Zr6N (space group P-31m, No. 162), -1% uniaxial strain along [11-20] / r2SCAN / volume: 21 Å³ per atom
molybdenum oxide dibromide (space group C2/m, No. 12), at 2 GPa / r2SCAN+rVV10 / volume: 20 Å³ per atom
WAu8 (space group I4/mmm, No. 139) / PBEsol / volume: 17 Å³ per atom
Li3AgI4 (space group Fmm2) / r2SCAN / volume: 33 Å³ per atom
2H-LiTaS2, -0.5% uniaxial strain along [1-100] / PBEsol / volume: 15 Å³ per atom
SbS (space group C2/c, No. 15), at 3 GPa / r2SCAN+D3(BJ) / volume: 25 Å³ per atom
Ta2VFe3 (space group R-3m), +1.5% biaxial strain in the (0001) plane / LDA (remark: doubtful) / volume: 13 Å³ per atom
Hf5Ti3W6 (space group Pm, No. 6) / PET-OMat-S (machine-learned potential) / volume: 18 Å³ per atom
Sn4S3SeTe4 (space group P3m1, No. 156) / r2SCAN+rVV10 / volume: 27 Å³ per atom
Cr2Mn (space group C2/m), +1.5% biaxial strain in the (010) plane / MEAM (force field) / volume: 12 Å³ per atom
CoAu3In2 (space group Cm, No. 8) / PBEsol / volume: 18 Å³ per atom
moissanite-6H (carborundum) / TM / volume: 10 Å³ per atom; vs experiment: volume 10.36 Å³/atom (6-layer polytype, diffraction)
orthorhombic calcium zirconium trioxide, +1.6% uniaxial strain along [010] / PET-OMAD-S (machine-learned potential) / volume: 13 Å³ per atom; vs experiment: unstrained CaZrO3 (Pnma): volume 12.87 Å³/atom (diffraction)
Ba4BiTe2Br (space group I4/mmm, No. 139) / PBEsol / volume: 41 Å³ per atom
Mg6LaSc (space group P4/mmm) / r2SCAN / volume: 24 Å³ per atom
CuSnBi (space group R-3m, No. 166), at 1.5 GPa / LDA / volume: 23 Å³ per atom
Cr3Ru4Zn (space group R-3m, No. 166) / PET-OMat-S (machine-learned potential) / volume: 13 Å³ per atom
VPdAu (space group Pmmm, No. 47), +1% uniaxial strain along [001] / r2SCAN / volume: 15 Å³ per atom
WTi2Se6 (space group P-31m, No. 162) / SCAN / volume: 21 Å³ per atom
InGaSSe (space group Pmn21, No. 31), +1% biaxial strain in the (001) plane / r2SCAN / volume: 25 Å³ per atom
La2AgHg (space group Fm-3m, No. 225) / SG4 / volume: 27 Å³ per atom
BaCuN (space group C2/c, No. 15) / PET-OMat-S (machine-learned potential) / volume: 21 Å³ per atom; vs experiment: volume 20.67 Å³/atom (diffraction)
CoAl2 (space group Fddd, No. 70) / r2SCAN / volume: 13 Å³ per atom
CoAg2Cu2 (space group I4/mmm), -1% biaxial strain in the (001) plane / r2SCAN / volume: 14 Å³ per atom
SrCd2As2 (space group P-3m1, No. 164) / TPSS / volume: 26 Å³ per atom
Mn2IrCo2PdGa2 (space group P-4m2, No. 115) / r2SCAN / volume: 13 Å³ per atom
CaLaAg (space group I4mm, No. 107) / rMS-RPBEl / volume: 32 Å³ per atom
Ir2Al3 (space group P63/mmc, No. 194), at 6 GPa / PBEsol / volume: 16 Å³ per atom
RhAu4 (space group Immm) / PBEsol / volume: 16 Å³ per atom
MgP2 (space group Cmce, No. 64) / r2SCAN / volume: 19 Å³ per atom
Ag3CuBr8 (space group R-3m, No. 166), at 2 GPa / LDA / volume: 23 Å³ per atom
BaAg2GeS3Se (space group P21, No. 4), -2% biaxial strain in the (100) plane / PET-OMat-S (machine-learned potential) / volume: 25 Å³ per atom